Simulation summary

HSE06 hybrid DFT gives monoclinic La16WMo7O48 [Cm] a net moment of 0.0 μB per atom. r2SCAN+U predicts that triclinic NaNd3MnTi3O12 [P1] has an energy of formation of -3.3 eV per atom. r2SCAN meta-GGA predicts that the (102) surface of BaCaO2 [Pnma] has an ionization potential of 3.3 eV. r2SCAN+rVV10 gives sulvanite-type Cu3VTe4 (remark: another defect is cheaper) an energy of the cheapest swap of two unlike atoms of 2.24 eV. r2SCAN meta-GGA predicts that rhombohedral Ti2In2N [R-3m] has a bulk modulus of 114 GPa. HSE06 hybrid DFT predicts that triclinic CuNbO3F [P-1] has a bulk modulus in HSE06 of 95 GPa, a shear modulus in HSE06 of 50 GPa and a Young's modulus in HSE06 of 127 GPa. r2SCAN meta-GGA gives trigonal Sr7CaAl16Si16O64 [P-3] a calculated band gap of 5.4 eV. HSE06 hybrid DFT predicts that tetragonal ZnBeGe2N4 [I-4] has a calculated least direct gap of 3.86 eV and a calculated band gap with spin-orbit coupling of 3.86 eV. r2SCAN meta-GGA predicts that orthorhombic GdZn2 [Imma] has a volume of 20 Å³ per atom. r2SCAN+rVV10 predicts that triclinic ReTe2 [P-1] has a bulk modulus of 44 GPa. r2SCAN+rVV10 predicts that the (112) surface of PbTe2 [I4/mcm] has a work function of 4.3 eV. r2SCAN meta-GGA gives an isolated Si impurity in tetragonal Ti8N5 [P-4m2] a heat of solution of Si on N's site of 1.94 eV, a heat of solution of Si on N's site at saturation of 3.66 eV and a change of volume by one atom of Si on N's site of 15.9 Å³. HSE06+D3 predicts that monoclinic Cu2In2Se3S [C2] has an energy of formation of -0.6 eV per atom. r2SCAN meta-GGA gives tetragonal Ir2NbAl [I4/mmm] a volume of 15 Å³ per atom. DFT-LDA gives L12 ScGa3 [Pm-3m] a mean surface energy of the equilibrium shape of 1.089 J/m², a share of the equilibrium shape on its main form of face of 79 %, a flatness of the equilibrium shape of 1, an elongation of the equilibrium shape of 1, a sphericity of the equilibrium shape of 0.91 and a formation energy of a 5 nm particle of -0.428 eV per atom. r2SCAN meta-GGA gives A15 Nb (non-spin-polarized) an energy of formation of 0.1 eV per atom. HSE06 hybrid DFT predicts that rhombohedral Ag2ZrTeO6 [R3] has a volume of 14 Å³ per atom. r2SCAN meta-GGA gives orthorhombic SrPtSn [Pnma] a volume of 24 Å³ per atom. When it is measured, the volume is 23.97 Å³/atom (diffraction). r2SCAN meta-GGA gives the (701) facet of tetragonal LaMg4Cu2 [P42/mnm] a surface energy of 1.0 J/m². r2SCAN meta-GGA predicts that the (310) facet of tetragonal Nb4Fe4Si7 [I4/mmm] has a surface energy of 2.4 J/m². r2SCANh predicts that InSbSe [P-3m1] has an energy of formation of -0.5 eV per atom. HSE06 hybrid DFT gives trigonal BaZnO2 [P3121] a calculated band gap of 3.9 eV. r2SCAN meta-GGA gives tetragonal CoNi12Ge3 [P4/mmm] (remark: the magnetic order is undecided) a net moment of 0.3 μB per atom. vdW-DF3-opt2 gives rhombohedral Ca3Cu2Pb2P4 [R-3m] a net moment of 0.0 μB per atom. r2SCAN meta-GGA predicts that the (221) surface of Sr3GaO [Pm-3m] has a surface energy of 0.7 J/m². r2SCAN+rVV10 predicts that cubic As5Se8 [F-43m] has a shear modulus of 7 GPa and a Young's modulus of 20 GPa. r2SCAN+rVV10 gives orthorhombic La4AsTe3 [Cmmm] a net moment of 0.0 μB per atom. HSE06 hybrid DFT gives SiSe [Cmc21] a calculated band gap of 1.0 eV. r2SCAN, against HSE06's band edges gives O vacancy in GaAl3O6 [P-1] a O vacancy's donor level below the conduction-band bottom of 2.99 eV and a defect's deepest level, from the nearer band edge of 2.77 eV. r2SCAN+rVV10 predicts that double perovskite Ca2AlNbO6 has an energy of formation of -3.3 eV per atom. r2SCAN meta-GGA predicts that an interstitial Co atom (Co_i) in o-Fe3B (remark: with one B atom pushed out of its site) has a volume that one added Co atom takes up of 16.1 Å³. r2SCAN meta-GGA gives the (110) facet of tetragonal ZnAl2GeN4 [I-42m] a semilocal electron affinity of 3.01 eV and a semilocal ionisation energy of 6.35 eV.